Simulation summary

compound & symmetry & case & method & volume per atom [A^3/atom] & experiment \\
\hline
ordered Mg₀.₅Zn₀.₅O & Pmc2₁, No. 26 & under uniaxial strain of +0.8% in the [100] direction & DFT (PBEsol) & 12 & - \\
Sn5Si3C2 & Cm & - & DFT (PBE) & 21 & - \\
ZrMoCN & P3m1 & - & DFT (PBEsol) & 11 & - \\
zincblende HgSe & - & - & PBE+U & 31 & volume = 28.15 Å³/atom (diffraction) \\
Pb₃Sn₂S₅ & C2/m, No. 12 & - & DFT (r2SCAN) & 26 & - \\
ordered GeSe₀.₇₅Te₀.₂₅ & Pm, No. 6 & - & rev-vdW-DF2 & 25 & - \\
In₂GaBSb₄ & Pm, No. 6 & - & DFT (PBEsol) & 28 & - \\
Pb5Sn2S5Se2 & R3m & -1.5% biaxial strain in the (10-10) plane & PET-OMAD-S (machine-learned potential) & 26 & - \\